DFT results

[PET-OMat (a learned potential that was trained on PBE), at its own relaxed structure and not DFT's] Zn3As2 [P42/nmc]: volume = 21.1 Å³ per atom; vs experiment: volume = 20.33 Å³/atom (diffraction)
[DFT-PBE] tetragonal KN3: electronic permittivity = 2.47; vs experiment: electronic permittivity = 2.3
[r2SCAN+rVV10] calcite CaCO3 [R-3c]: cohesive energy = 6.17 eV per atom; vs experiment: cohesive energy = 2849.3 kJ/mol (298 K, standard enthalpy of atomisation)
[vdW-DF2] 1T-CrTe2: spin moment of Cr = 2.84 μB
[RPBE] orthorhombic BiNbO4: static dielectric constant = 42.3; vs experiment: static permittivity = 41.5 (ceramic, microwave, with 0.4 wt% B2O3 sintering aid, sintered 960 C)
[PBE+D3] BaCuB2O5 [C2]: lattice constant a = 6.469 Å, lattice constant b = 9.193 Å, lattice constant c = 4.029 Å, cell angle β = 96.64 degrees; vs experiment: a = 6.485, b = 9.165, c = 3.971 Å (on the paper's own axes)
[DFT-PBE] Y3Fe5O12 [Ia-3d]: isotropic shear modulus = 65.5 GPa, isotropic Young's modulus = 171 GPa, isotropic Poisson's ratio = 0.304, elastic constant C11 = 232 GPa, elastic constant C12 = 103 GPa, elastic constant C13 = 103 GPa; vs experiment: shear modulus = 77.4 GPa (garnet, 298 K, Hill average of single-crystal stiffnesses), Young's modulus = 200.5 GPa (polycrystal, 295 K), Poisson's ratio = 0.292 (garnet, 296 K, Hill average of single-crystal stiffnesses), C11 = 268 GPa (garnet, 298 K), C12 = 110.6 GPa (garnet, 298 K)
[DFT-PBEsol] Sr(N3)2 [Fddd] (remark: of the electrons alone, at long wavelengths): refractive index = 1.74, birefringence = 0.402
[vdW-DF3-opt2] filled skutterudite CeOs4P12: magnetic moment = 0.00 μB per atom
[optB86b-vdW] perovskite CaSnO3: elastic constant C33 = 241 GPa, elastic constant C44 = 71.3 GPa, elastic constant C66 = 90.7 GPa
[HSEsol] alpha-Ti3SiC2: formation energy = -1.00 eV per atom
[vdW-DF3-opt2] monoclinic Li2In2SiSe6 [Cc]: lattice constant a = 12.686 Å, lattice constant b = 7.337 Å, lattice constant c = 12.643 Å, cell angle β = 110.15 degrees; vs experiment: a = 12.621, b = 7.379, c = 12.58 Å (single crystal, 296 K, single-crystal diffraction, on the paper's own axes)
[r2SCAN0] rock-salt KI: volume = 44.5 Å³ per atom; vs experiment: volume = 44.09 Å³/atom (diffraction)
[HSE06+D3] marcasite RuP2: volume = 13.8 Å³ per atom; vs experiment: volume = 14.42 Å³/atom (diffraction)
[DD-r2SCANH with spin-orbit coupling] carlinite (Tl2S), structure relaxed with r2SCAN+rVV10: calculated band gap = 1.35 eV; vs experiment: band gap = 1.12 eV (anti-CdI2-type superstructure, optical absorption)
[r2SCAN+D4] L21 Ni2TiGa: lattice constant a = 5.816 Å; vs experiment: a = 5.88 Å (diffraction)
[r2SCAN+D3] 2H-MoSe2: volume = 20.5 Å³ per atom
[HSE06, corrected for spin-orbit coupling] tetragonal RhSn2 [I4/mcm]: formation energy = -0.51 eV per atom
[rev-vdW-DF2] FeSi-type CoSi: spin moment of Co = 0.00 μB
[optB88-vdW] gamma'-MoC [P63/mmc]: isotropic shear modulus = 133 GPa, isotropic Young's modulus = 352 GPa, isotropic Poisson's ratio = 0.323, elastic constant C11 = 506 GPa, elastic constant C12 = 157 GPa, elastic constant C13 = 305 GPa; vs experiment: MoC (hexagonal): Poisson's ratio = 0.204
[MS2] δ-Y2S3 [P2_1/m]: volume = 23.8 Å³ per atom; vs experiment: volume = 23.57 Å³/atom (293 K, diffraction)
[DFT-r2SCAN] jadarite NaLiHSiB3O8: volume = 9.8 Å³ per atom; vs experiment: volume = 9.90 Å³/atom (298 K, diffraction)
[PBEsol with ACBN0's U's] vacancy-ordered double perovskite Cs2SnBr6 [Fm-3m], structure relaxed with r2SCAN+rVV10: calculated band gap = 2.15 eV
[r2SCAN+rVV10] orthorhombic Fe3Al2Si4 [Cmcm]: formation energy = -0.27 eV per atom
[r2SCAN+D4] grossular garnet Ca3Al2Si3O12: bulk modulus = 174 GPa; vs experiment: bulk modulus = 171.2 GPa (cubic garnet, ceramic, ultrasonic interferometry)
[PBE0] sursassite (Mn2Al3Si3O11(OH)3) (remark: in its own antiferromagnetic order): magnetic moment = 0.00 μB per atom
[DFT-PBEsol] layered perovskite Sr2TiO4: formation energy = -3.15 eV per atom; vs experiment: formation enthalpy = -2287.4 kJ/mol (298 K)
[r2SCAN0] BaLa2ZnO5 [I4/mcm]: lattice constant a = 6.881 Å, lattice constant c = 11.539 Å; vs experiment: a = 6.91, c = 11.598 Å (tetragonal, x-ray powder Rietveld refinement)
[vdW-DF3-opt2] α-GeS: lattice constant a = 10.530 Å, lattice constant b = 3.678 Å, lattice constant c = 4.279 Å; vs experiment: a = 10.47, b = 3.641, c = 4.297 Å (diffraction, on the paper's own axes)
[r2SCAN+D3] rock-salt EuTe [Fm-3m]: elastic constant C33 = 102 GPa, elastic constant C44 = 17.2 GPa, elastic constant C66 = 17.2 GPa; vs experiment: C44 = 16.3 GPa (77.6 K)
[r2SCAN0] monoclinic CuNb3O8 [P2_1/c]: calculated least direct gap = 2.97 eV; vs experiment: smallest direct gap = 1.45 eV (powder, optical absorption edge)
[r2SCANh] ilmenite FeTiO3: elastic constant C33 = 258 GPa, elastic constant C44 = 59.2 GPa, elastic constant C66 = 76.9 GPa